Simulation summary

rhombohedral Nb1 S1 Se1 [R3m, no. 160], sheet, 1 ML; vdW-DF; density of states within about 0.2 eV of the Fermi energy 0.949 states/eV per atom
rhombohedral Al5 Ga3 P4 Sb4 [R3m, no. 160]; DFT-PBE; theoretical HOMO-LUMO energy gap ΔE_HL 0.000 eV
orthorhombic Sb2 Te3 [Pnma, no. 62], sheet, 1 ML; HSE06@PBE; theoretical smallest direct gap 1.209 eV
orthorhombic Pd₂InSb (palladium indium antimonide) [Pmn2₁, no. 31]; DFT-PBEsol; density of states within about 0.2 eV of the Fermi energy 0.270 states/eV per atom
orthorhombic CsPbBr₃ [Pnma, no. 62], (010) surface, 6.8 Å thick film; PBE+D3; IP 5.76 eV; vs experiment: CsPbBr3 (perovskite, Pnma): ionisation energy 5.5 eV (film, ultraviolet photoelectron spectroscopy)
monoclinic CrMoO₆ (chromium molybdenum oxide) [Pm, no. 6]; PBE+D3(BJ); V/N 14.8 Å³/atom
monoclinic CdMgZn₂O₄ (cadmium magnesium zinc oxide) [Pm, no. 6]; DFT-PBE (remark: doubtful: it includes the strain energy of another functional's geometry); ΔH_f -1.59 eV/atom
PbSnSSe [R3m]; PET-MAD-S 1.6 (machine-learned potential); V/N 27.1 Å³/atom